Simulation summary

We ran PBEsol on tetragonal SrRuO3 (space group I4/mcm) (-0.5% biaxial strain parallel to (001)) and found that its net magnetic moment μ is 0.32 μB/atom. Measurements on unstrained SrRuO3 (orthorhombic distorted perovskite (GdFeO3 type), Pnma) find a saturation moment per atom of 0.28 μB (high-field magnetization).
When TaVO5 (space group Pm) is calculated with PBEsol, the mean atomic volume is 12.3 Å3/atom. Experimentally, TaVO5 (Pnma) has a volume of 16.19 Å³/atom (diffraction).
When Ga3P2As (space group I-4m2) is calculated with PET-OMAD-S (machine-learned potential), the incompressibility is 73 GPa.
We ran WC on CaMg2PBi (space group P3m1) (remark: without LO-TO splitting) and found that its highest optical phonon frequency at Γ is 291 cm^-1.
When MgZn4O5 (space group P3m1) (P3m1 order with 20% unlike pairs) is calculated with r2SCAN, the mean atomic volume is 11.9 Å3/atom.
When an atomically thin sheet of In2Sb4Te9 is calculated with PBE, the valence band maximum below the vacuum level is 4.84 eV.
We ran SevenNet-0 (machine-learned potential) on K2PdPbO4 (space group I-4m2) and found that its mean atomic volume is 16.0 Å3/atom.
We ran LDA on spinel Co3S4 and found that its mean atomic volume is 13.5 Å3/atom. When Co3S4 (Fd-3m) is measured, the volume is 14.84 Å³/atom (diffraction).
When Ba2TiNbO6 (space group P4/mmm) (on the lattice of Pb2TiNbO6) is calculated with MS2, the DOS within ~0.2 eV of E_F is 0.198 states/eV per atom.
When ordered Ga0.6Al0.4Sb (space group R3m) is calculated with PET-OMat-S (machine-learned potential), the formation energy per atom is -0.14 eV/atom.
We ran GLLB-SC on Cs2PtC2 (space group P-3m1) (-2.25% biaxial strain parallel to (10-10)) and found that its calculated min. direct gap is 2.375 eV.
We ran PBE on TiW (space group Cmmm) (under uniaxial strain of +3.6% in the [001] direction) and found that its DOS within ~0.2 eV of E_F is 1.492 states/eV per atom, its average electron speed at the Fermi level is 3.774 10⁵ m/s, its total energy per atom referenced to zero strain is 12.04 meV/atom and its uniaxial stress σ (positive in tension) is 6.926 GPa.
We ran LDA on ScNbO4 (space group P-4m2) (at 2 GPa) and found that its calculated min. direct gap is 2.277 eV. Experimentally, ScNbO4 (monoclinic wolframite-type, P2/c) at ambient pressure has a band gap of 4.8 eV (powder, UV-vis diffuse reflectance).
We ran r2SCAN on Co2Ni2GeSi3 (space group Pm) (+0.8% biaxial strain in the (001) plane) and found that its DOS within ~0.2 eV of E_F is 0.342 states/eV per atom.
We ran TPSS on FeSb2 (space group Pnnm) (at the lattice parameters of RuSb2) and found that its DOS within ~0.2 eV of E_F is 0.794 states/eV per atom, its spin polarisation near the Fermi level is -60.52 % and its max. atomic spin moment m_s is 0.990 Bohr magnetons.
When a sheet of Sb2OS2 (+4.8% uniaxial strain in its plane, at right angles to a shortest lattice vector) is calculated with r2SCAN, the in-plane lateral strain is -0.608 %.